Computed values

SnTe2 (tin telluride) in P63mc, hexagonal by TPSS -> average DOS within approximately ±0.2 eV of the Fermi level 0.453 states/eV per atom
intermetallic AuAg2Sn4 in C2/m, monoclinic by GAM -> average DOS within approximately ±0.2 eV of the Fermi level 0.394 states/eV per atom
L21 TaCo2Al by HSE06 -> average DOS within approximately ±0.2 eV of the Fermi level 0.134 states/eV per atom, spin polarization P close to the Fermi level 96.94 %, largest local spin magnetic moment μ_spin 1.321 Bohr magnetons [experiment: ordered moment = 0.75 μB (for Co)]
NbSn2S2Se4 in P3m1, trigonal, biaxially strained by +2.4% in the (0001) plane, cell otherwise fixed by LDA -> average DOS within approximately ±0.2 eV of the Fermi level 0.673 states/eV per atom
intermetallic Ni3Cu2Al in C2/m, monoclinic by LDA -> average DOS within approximately ±0.2 eV of the Fermi level 0.468 states/eV per atom
intermetallic Ti2NbSn in Cmcm, orthorhombic by PBEsol -> average DOS within approximately ±0.2 eV of the Fermi level 0.912 states/eV per atom
D019 Fe3Ga in P63/mmc, hexagonal, ε_[0001] = -2%, uniaxial by LDA -> average DOS within approximately ±0.2 eV of the Fermi level 0.864 states/eV per atom, spin polarization P close to the Fermi level 23.22 %, largest local spin magnetic moment μ_spin 1.960 Bohr magnetons, strain energy Es 4.320 meV per atom, axial stress under uniaxial loading (tensile positive) -6.465 GPa [experiment: unstrained Fe3Ga (Fm-3m): ordered moment = 1.5 μB (for Fe, 298 K, site A)]
intermetallic Ti4RuAu in P4/mmm, tetragonal by optPBE-vdW -> average DOS within approximately ±0.2 eV of the Fermi level 0.624 states/eV per atom
eta2-AlCu by TPSS -> average DOS within approximately ±0.2 eV of the Fermi level 0.210 states/eV per atom
IrAl5 in P4/mmm by OFR2 -> average DOS within approximately ±0.2 eV of the Fermi level 0.317 states/eV per atom
alpha-WB in I41/amd, tetragonal, ε_[100] = +1.5%, uniaxial by WC -> average DOS within approximately ±0.2 eV of the Fermi level 0.299 states/eV per atom
SnCu2SbBi2 in Cm, on the lattice of SnAu2SbBi2 by rev-vdW-DF2 -> average DOS within approximately ±0.2 eV of the Fermi level 0.377 states/eV per atom
NbPdNO in P4/nmm, tetragonal by HSE06 -> average DOS within approximately ±0.2 eV of the Fermi level 0.305 states/eV per atom
HfTiCoSi2 in I-4m2 by PBEsol+SOC -> average DOS within approximately ±0.2 eV of the Fermi level 0.977 states/eV per atom, largest local spin magnetic moment μ_spin 0.570 Bohr magnetons, magnitude of the largest atomic orbital magnetic moment 0.025 Bohr magnetons
Ni2Ge (nickel germanide) in P63/mmc, hexagonal, uniaxial ε_[11-20] = +1.6%, ε⊥ = 0 by PBEsol -> average DOS within approximately ±0.2 eV of the Fermi level 0.616 states/eV per atom, strain energy Es 2.653 meV per atom, axial stress under uniaxial loading (tensile positive) 4.621 GPa
intermetallic Cu3Ag in I4/mmm, tetragonal, in the Cu3In lattice by AM05 -> average DOS within approximately ±0.2 eV of the Fermi level 0.314 states/eV per atom
C15 CaPd2 in Fd-3m, cubic by PBEsol -> average DOS within approximately ±0.2 eV of the Fermi level 0.579 states/eV per atom
YRu in Pm-3m, -2.25% uniaxial strain along [111] by AM05 -> average DOS within approximately ±0.2 eV of the Fermi level 0.895 states/eV per atom, Fermi-surface average of vF 5.331 10⁵ m/s, strain energy Es 2.939 meV per atom, axial stress under uniaxial loading (tensile positive) -2.411 GPa
Rh4NiCu5 in P3m1, +1% biaxial strain in the (0001) plane by r2SCAN -> average DOS within approximately ±0.2 eV of the Fermi level 0.860 states/eV per atom, spin polarization P close to the Fermi level -17.03 %, largest local spin magnetic moment μ_spin 0.836 Bohr magnetons, strain energy Es 3.230 meV per atom, mean in-plane stress σ∥ (positive = tensile) 3.850 GPa
intermetallic PuCo2 in Fd-3m, cubic by r2SCAN -> average DOS within approximately ±0.2 eV of the Fermi level 1.881 states/eV per atom, spin polarization P close to the Fermi level 61.61 %, largest local spin magnetic moment μ_spin 4.512 Bohr magnetons
intermetallic SrLi2Ni in Cmcm, orthorhombic by PBEsol -> average DOS within approximately ±0.2 eV of the Fermi level 0.427 states/eV per atom, G_Hill 14.81 GPa, Young's modulus E in the Hill approximation 37.53 GPa, Voigt-Reuss-Hill Poisson ratio ν_VRH 0.267, longitudinal sound velocity vl (polycrystalline) 3.883 km s⁻¹, polycrystalline transverse sound velocity 2.188 km s⁻¹
Cu3Au-type Pt3Sn, ε_[111] = -1%, uniaxial by vdW-DF-cx -> average DOS within approximately ±0.2 eV of the Fermi level 0.309 states/eV per atom, Fermi-surface average of vF 2.999 10⁵ m/s, strain energy Es 1.047 meV per atom, axial stress under uniaxial loading (tensile positive) -2.028 GPa
TaNbPd4 in Cmmm, +2% biaxial strain in the (001) plane by PBEsol -> average DOS within approximately ±0.2 eV of the Fermi level 0.645 states/eV per atom, strain energy Es 16.30 meV per atom, mean in-plane stress σ∥ (positive = tensile) 8.007 GPa
ordered Sn0.8Si0.2C in R3m, rhombohedral by LDA -> average DOS within approximately ±0.2 eV of the Fermi level 0.197 states/eV per atom
Au2Ag3 in I4/mmm by PBEsol -> average DOS within approximately ±0.2 eV of the Fermi level 0.286 states/eV per atom, total energy with respect to the R-3m structure -9.81 meV per atom
VTaCTe2 in P3m1, trigonal, in the VTaCSe2 lattice by HSE06+D3(BJ) -> average DOS within approximately ±0.2 eV of the Fermi level 0.199 states/eV per atom
intermetallic FeCu7 in I4/mmm, tetragonal by HSEsol -> average DOS within approximately ±0.2 eV of the Fermi level 0.189 states/eV per atom, spin polarization P close to the Fermi level 9.19 %, largest local spin magnetic moment μ_spin 3.419 Bohr magnetons
ScPd2Sb (scandium palladium antimonide) in Fm-3m, cubic by GW (G0W0@PBEsol) -> average DOS within approximately ±0.2 eV of the Fermi level 0.247 states/eV per atom, Fermi-surface average of vF 5.829 10⁵ m/s
intermetallic TaZnAl2 in P4/mmm, tetragonal by vdW-DF3-opt2 -> average DOS within approximately ±0.2 eV of the Fermi level 0.452 states/eV per atom, Fermi-surface average of vF 5.891 10⁵ m/s, G_Hill 74.72 GPa, Young's modulus E in the Hill approximation 188.7 GPa, total energy with respect to the I4/mmm structure 28.88 meV per atom, Voigt-Reuss-Hill Poisson ratio ν_VRH 0.263
intermetallic PtCuGaZn in F-43m, cubic, in the PtCuGaAl lattice by HSE06 -> average DOS within approximately ±0.2 eV of the Fermi level 0.230 states/eV per atom, Fermi-surface average of vF 13.72 10⁵ m/s
TaW2S2Se4 in P3m1, trigonal, pressure: 4 GPa by TM -> average DOS within approximately ±0.2 eV of the Fermi level 0.297 states/eV per atom
AsSb2Te4 in R-3m by rVV10 -> average DOS within approximately ±0.2 eV of the Fermi level 0.569 states/eV per atom